Compound & Symmetry & System & Theory & Remark & Volume [Å³/atom] & experiment \\
\hline
NiZnSn$_{2}$ & P$\bar{3}$m1, #164 & at 2.5 GPa & PET-OMat-S (machine-learned potential) & - & 19 & - \\
KNiV$_{2}$O$_{7}$ & P2/c, #13 & - & PBE+U & - & 13 & - \\
FeO (iron monoxide) & Fm$\bar{3}$m, #225 & ε$_{biax}$ = +2% in the (001) plane & PET-OMat-S (machine-learned potential) & - & 11 & unstrained FeO (Fm-3m): volume 10.12 Å³/atom (298 K, diffraction) \\
BeCo$_{3}$O$_{4}$ & I$\bar{4}$2m, #121 & - & WC & not the ground state & 10 & - \\
Ag$_{6}$Cr$_{2}$MnF$_{18}$ & P$\bar{3}$m1, #164 & - & PBE+U & - & 15 & - \\
GeSb$_{2}$Se$_{4}$ & I$\bar{4}$m2, #119 & - & DFT-LDA & - & 25 & - \\
MnVCS & P3m1 & - & DFT (PBEsol) & - & 11 & - \\
ThCr2Si2-type YIr$_{2}$Si$_{2}$ & - & - & r2SCAN meta-GGA & - & 16 & YIr2Si2 (P4/nmm): volume 16.12 Å³/atom (293 K, diffraction) \\
ZrSi (zirconium monosilicide) & Cmmm, #65 & - & DFT (PBEsol) & - & 18 & ZrSi (Cmcm): volume 17.49 Å³/atom (diffraction) \\
GeZr$_{2}$O$_{6}$ & I4/mmm, #139 & - & SevenNet-l3i5 (machine-learned potential) & - & 11 & - \\
Na$_{6}$ZnTl$_{2}$ & C2/m, #12 & - & DFT (PBEsol) & - & 29 & - \\
BiVO$_{4}$ (bismuth vanadium tetraoxide) & Cmmm, #65 & - & DFT (PBEsol) & - & 13 & BiVO4 (Pbcn): volume 13.51 Å³/atom (diffraction) \\
SiC (carborundum) & P6$_{3}$/mmc, #194 & - & rev-vdW-DF2 & - & 8 & SiC (24-layer polytype, R3m): volume 10.37 Å³/atom (diffraction) \\
ScInGaBN$_{4}$ & P2/m, #10 & - & DFT (PBEsol) & - & 13 & - \\
RbAu3S2 & C2/m & -0.75% uniaxial strain along [010] & MACE-MPA-0 (machine-learned potential) & - & 30 & - \\
Hg6S5Te & P3m1 & - & Stillinger-Weber (force field) & - & 26 & - \\
zircon-type scandium(III) phosphate & - & ε_[110] = -0.75%, uniaxial & PET-MAD-S 1.6 (machine-learned potential) & - & 10 & unstrained ScPO4 (I41/amd): volume 10.43 Å³/atom (diffraction) \\
NiMo & Pm$\bar{3}$m, #221 & - & MACE-MPA-0 (machine-learned potential) & - & 13 & - \\
hcp copper & - & - & DFT (PBEsol) & - & 11 & Cu (Fm-3m): volume 11.81 Å³/atom (diffraction) \\
Ta & Im-3m & - & DFT (PBE) & - & 18 & volume 18.01 Å³/atom (diffraction) \\
Mo$_{4}$Se$_{3}$Te$_{5}$ & Pm, #6 & - & rev-vdW-DF2 & - & 23 & - \\
CoPtNi2Si4 & Pm & - & DFT (PBE) & - & 13 & - \\
MoZrSe$_{4}$ & P$\bar{6}$m2, #187 & - & vdW-DF-cx & - & 22 & - \\
ZrTiC$_{2}$ & P4/mmm, #123 & - & DFT (PBEsol) & - & 11 & - \\